Computed values

compound; space group; system; functional; remark; result; lab value
K2MnO3; Cmcm, orthorhombic; (1 1 2) facet; r2SCAN+U; perhaps lowered by a distortion; surface energy 0.62 J/m²; -
MgHg2Cd2Te5; I-4m2, tetragonal; -; r2SCAN+rVV10; -; "shear modulus 13 GPa; Young's modulus 36 GPa"; -
D019 Mn3Ga; -; (30-31) facet; r²SCAN; -; surface energy 1.46 J/m²; -
LaPS; Pnma; -; HSE06, with r2SCAN's spin-orbit correction; -; theoretical band gap in the cell 0.77 eV; -
Mn3Se2S4; Pbca; -; r²SCAN; -; "shear modulus 36 GPa; Young's modulus 90 GPa"; -
SrBiFeTiO6; Pc, monoclinic; transition: Néel; r2SCAN+U fit to orders, Monte Carlo; -; Néel temperature by the fit to orders 315 K; -
LiZrGa; P4/nmm, tetragonal; -; r²SCAN; -; relative energy of the half-Heusler form 289 meV per atom; -
FeB-type zirconium monogermanide; -; (0 0 1) facet; r²SCAN; -; surface energy 1.41 J/m²; -
Hf5ZnSb3; P63/mcm; (11-22) surface; r²SCAN; -; work function 3.95 eV; -
MnGaAl3; Imma; -; r²SCAN; -; volume 15.8 Å³ per atom; -
Y3Cu; Pnma, orthorhombic; (1 2 0) facet; r²SCAN; -; work function 2.91 eV; -
CaPdSb; Pnma, orthorhombic; -; r2SCAN+rVV10; -; bulk modulus 80 GPa; -
MgZn2Te3; Cc; -; GLLB-SC; -; theoretical excess of the least direct gap over the band gap in GLLB-SC 0.00 eV; -
ThHg2Sn; P4/mmm, tetragonal; (1 1 0) facet; r²SCAN; -; surface energy 0.86 J/m²; -
reedmergnerite (NaSi3BO8); -; -; r2SCAN+rVV10; -; bulk modulus 79 GPa; bulk modulus = 69.8 GPa (triclinic feldspar, B ordered in T1o, single crystal, 300 K, high-pressure single-crystal X-ray diffraction)
CsPt2S3; R-3m, rhombohedral; -; r²SCAN; -; theoretical band gap 1.48 eV; -
ScCuSi; P-62m, hexagonal; -; r²SCAN; -; "shear modulus 84 GPa; Young's modulus 204 GPa"; -
GaTi4N3; P63/mmc, hexagonal; -; r²SCAN; -; "density 5.64 g/cm³; energy above competing phases -19 meV/atom; cohesive energy 6.15 eV/atom; states at Fermi level 0.17 per eV per atom"; -
Mg8Pt2Sn; C2/m, monoclinic; -; r²SCAN; -; bulk modulus 57 GPa; -
Fe13Ir3; P4/mmm; -; r²SCAN; -; "largest atomic moment 2.99 μB; magnetisation 2.27 T; size of the spin polarisation at Fermi level 19 %; lead of parallel spins over the best other order 111 meV per magnetic atom"; -
Zn2Ge2AsP3; C2, monoclinic; (1 0 1) facet; r²SCAN; -; surface energy 0.88 J/m²; -
Ni2CrS4; Cm; -; r²SCAN; -; "shear modulus 44 GPa; Young's modulus 111 GPa"; -
orthorhombic strontium zirconate; Pnma, orthorhombic; -; HSE; -; formation energy -3.42 eV per atom; formation enthalpy = -3.6634 eV/atom (298 K)
Ba3Si2As4; C2/c, monoclinic; -; r2SCAN+rVV10; -; bulk modulus 43 GPa; -
Sc3InS6; I41/amd, tetragonal; light: lamp, lifetime: 1, gap: HSE06, bands: semilocal; HSE06, with r2SCAN's spin-orbit correction; -; theoretical band gap in the cell 1.81 eV; -
monoclinic Gd2MoO6; -; -; r²SCAN; the magnetic order is undecided; net magnetic moment 0.00 μB per atom; -
iron diantimonide (FeSb2); Pnnm, orthorhombic; -; r²SCAN; -; net magnetic moment 0.00 μB per atom; -
Nd2MgZnAs2O2; P-4m2; -; r2SCAN+rVV10; -; bulk modulus 78 GPa; -
NaBaScSi2O7; P21/m, monoclinic; -; r²SCAN; -; "density 3.87 g/cm³; energy above competing phases -1 meV/atom; cohesive energy 6.23 eV/atom"; -
AgGeF6; P-1; -; r2SCAN+rVV10; -; bulk modulus 40 GPa; -
KTm2Ag3Se5; Cmcm; -; r2SCAN+rVV10; 4f moments left out; net magnetic moment 0.00 μB per atom; -
beta-gallium(III) selenide; Cc, monoclinic; -; HSEsol; -; volume 24.3 Å³ per atom; volume = 24.56 Å³/atom (diffraction)